Benchmark for Th6Mn23-type Zr6Fe23

Volume
- calculated, r2SCAN meta-GGA: 13.98 Å³/atom
- experiment: 13.77 Å³/atom (diffraction)